Crystal	Symmetry	Case	Functional	Remark	Result	experiment
LaGe (lanthanum monogermanide)	Pnma	lattice fixed to that of ZrGe	PBEsol	-	density of states within about 0.2 eV of the Fermi energy 0.770 states/eV per atom	-
CaCd2Sb2	P-3m1	-	r²SCAN	doubtful	static dielectric constant 23	-
NaBeAs	P4/nmm	-	PBEsol	-	stiffness matrix element C13 22.96 GPa; stiffness matrix element C33 70.58 GPa; stiffness matrix element C44 30.66 GPa; Poisson's ratio ν_H in the Hill approximation 0.225; longitudinal acoustic velocity (polycrystalline average) 5.136 km s⁻¹; S-wave velocity of the polycrystalline material 3.058 km s⁻¹	-
TiWAl	Fmm2	-	r2SCAN+SOC	-	V/N 16 Å3/atom	-
TiPt2Se6	P-3m1	at 6 gigapascals	HSE06+D3(BJ)	-	V/N 18 Å3/atom	-
cadmium silicon diphosphide chalcopyrite	-	+2% equibiaxial strain in (100)	LDA	-	strain-induced change in total energy 5.854 meV atom⁻¹; mean biaxial stress (tension positive) 2.314 GPa	-
Hf2ZrSSe5	Cm	-1% biaxial strain in the (001) plane	HSE06+D3	-	lattice parameter a 6.391 angstrom; lattice parameter b 11.06 angstrom; lattice parameter c 6.311 angstrom; crystallographic density D_x 6.513 g/cm3; nearest-neighbor distance averaged over all atoms 2.596 angstrom; minimum distance from Hf to its nearest neighbors 2.521 angstrom	-
CsRb2Au3Br6	C2/m	-	r²SCAN	-	orientationally averaged electronic relative permittivity ε_r,∞ 2.304; directionally averaged long-wavelength refractive index 1.518	-
Mo4Pt3Ag	Cmm2	-	EAM (force field)	without LO-TO splitting	highest phonon wavenumber at q = 0 (without LO–TO splitting) 197 cm-1	-
K3TlF4	Pm-3m	-	r2SCAN-L	-	m_h* (harmonic average over directions) 0.597 m₀	-
CaPtN	P42/mmc	-	r2SCAN-L	-	density of states within about 0.2 eV of the Fermi energy 0.331 states/eV per atom	-
Pd2Si	P-62m	-	SevenNet-0 (machine-learned potential)	-	V/N 15 Å3/atom	volume 13.94 Å³/atom (diffraction)